DFT results

r2SCAN+rVV10 predicts that scheelite-type yttrium arsenate has a cell volume per atom of 11.6 Å3/atom. Experiment gives YAsO4 (I41/amd) a volume of 12.40 Å³/atom (diffraction).

PBEsol predicts that KTbTe4 (P4/nbm) has a cell volume per atom of 33.0 Å3/atom.

PBEsol predicts that CaNbO3 (Pnma) has a cell volume per atom of 12.1 Å3/atom.

r2SCAN gives Cu$_2$BeSiTe$_4$ (I$\bar{4}$2m, No. 121) a cell volume per atom of 25.1 Å3/atom.

r2SCAN gives RaSc$_2$F$_8$ (C2/m, No. 12) a cell volume per atom of 12.7 Å3/atom.

r2SCAN predicts that Sc$_4$AsSe$_3$ (R$\bar{3}$m, No. 166) has a cell volume per atom of 20.4 Å3/atom.

r2SCAN predicts that mercury(II) molybdate (HgMoO$_4$) (P2/c, No. 13) has a cell volume per atom of 13.0 Å3/atom. In the lab, HgMoO4 (C2/c) shows a volume of 13.58 Å³/atom (diffraction).

r2SCAN predicts that Dy$_3$CuSiS$_7$ (P6$_3$, No. 173) has a cell volume per atom of 20.0 Å3/atom.

r2SCAN predicts that NiIrB (Fdd2, No. 43) has a cell volume per atom of 11.1 Å3/atom.

r2SCAN+rVV10 predicts that Na2MnSnS4 (C2) has a cell volume per atom of 22.8 Å3/atom.

r2SCAN gives Gd2S3-type scandium(III) oxide a cell volume per atom of 10.3 Å3/atom. When Sc2O3 (Ia-3) is measured, the volume is 11.80 Å³/atom (diffraction).

r2SCAN+U predicts that LiNi$_2$O$_4$ (Imma, No. 74) has a cell volume per atom of 9.2 Å3/atom.

r2SCAN predicts that HfNbInC (P-6m2) has a cell volume per atom of 16.6 Å3/atom.

r2SCAN predicts that Gd$_2$MgNi$_2$ (P4/mbm, No. 127) has a cell volume per atom of 20.5 Å3/atom.

HSE06+D3 gives ordered CdSe$_{0.5}$S$_{0.5}$ (R3m, No. 160) a cell volume per atom of 26.1 Å3/atom.

r2SCAN gives NaInSe2 (I-42d) a cell volume per atom of 30.3 Å3/atom. Experiment gives NaInSe2 (R-3m) a volume of 23.79 Å³/atom (diffraction).

r2SCAN gives Mn2VGe (Fm-3m) a cell volume per atom of 13.9 Å3/atom.

r2SCAN predicts that Ta$_3$Ru$_4$Cu (Pmmm, No. 47) has a cell volume per atom of 15.0 Å3/atom.

r2SCAN gives Ca$_2$HgZnS$_4$ (I$\bar{4}$2m, No. 121) a cell volume per atom of 26.5 Å3/atom.

r2SCAN predicts that CsCl-type lithium aluminide has a cell volume per atom of 15.3 Å3/atom.

r2SCAN0 gives Dy$_3$SbO$_3$ (C2/m, No. 12) a cell volume per atom of 18.2 Å3/atom.

r2SCAN predicts that HfO2 (Pca21) has a cell volume per atom of 11.1 Å3/atom. In the lab, HfO2 (P21/c) shows a volume of 11.53 Å³/atom (diffraction).

HSE06 predicts that Zn$_2$AlO$_2$N (Cmc2$_1$, No. 36) has a cell volume per atom of 11.3 Å3/atom.

r2SCAN gives In$_2$AlP$_3$ (I$\bar{4}$m2, No. 119) a cell volume per atom of 23.9 Å3/atom.

r2SCAN gives scandium monotelluride (ScTe) (Fm$\bar{3}$m, No. 225) a cell volume per atom of 25.5 Å3/atom. In the lab, ScTe (P63/mmc) shows a volume of 24.71 Å³/atom (293 K, diffraction).

r2SCAN predicts that Y2Pd2Al (Immm) has a cell volume per atom of 20.9 Å3/atom.

r2SCAN predicts that ScOs3B4 (Cmcm) has a cell volume per atom of 10.7 Å3/atom. Measurements on ScOs3B4 (Cmcm) find a volume of 10.68 Å³/atom (diffraction).

HSE06+D3 predicts that zinc thioaluminate (ZnAl$_2$S$_4$) (P$\bar{3}$m1, No. 164) has a cell volume per atom of 19.3 Å3/atom. Measurements on ZnAl2S4 (Fd-3m) find a volume of 17.88 Å³/atom (diffraction).

r2SCAN+rVV10 gives MgAs$_2$ (P2$_1$/c, No. 14) a cell volume per atom of 26.5 Å3/atom.

r2SCAN predicts that wolframite-type scandium tantalate (P2/c, No. 13) has a cell volume per atom of 11.7 Å3/atom.

r2SCAN gives W2CoB2 (Immm) a cell volume per atom of 10.2 Å3/atom. In experiments on it, the volume is 10.26 Å³/atom (diffraction).

r2SCAN gives Sr$_7$ZrN$_6$ (Pbcn, No. 60) a cell volume per atom of 20.3 Å3/atom.